DFT results

formula & symmetry & theory & cell volume per atom [A^3/atom] & experiment \\
\hline
hexagonal close-packed Pd & - & PBE & 15.4 & Pd (Fm-3m): volume = 14.75 Å³/atom (diffraction) \\
ordered AlP₀.₅As₀.₅ & R3m & WC & 22.0 & - \\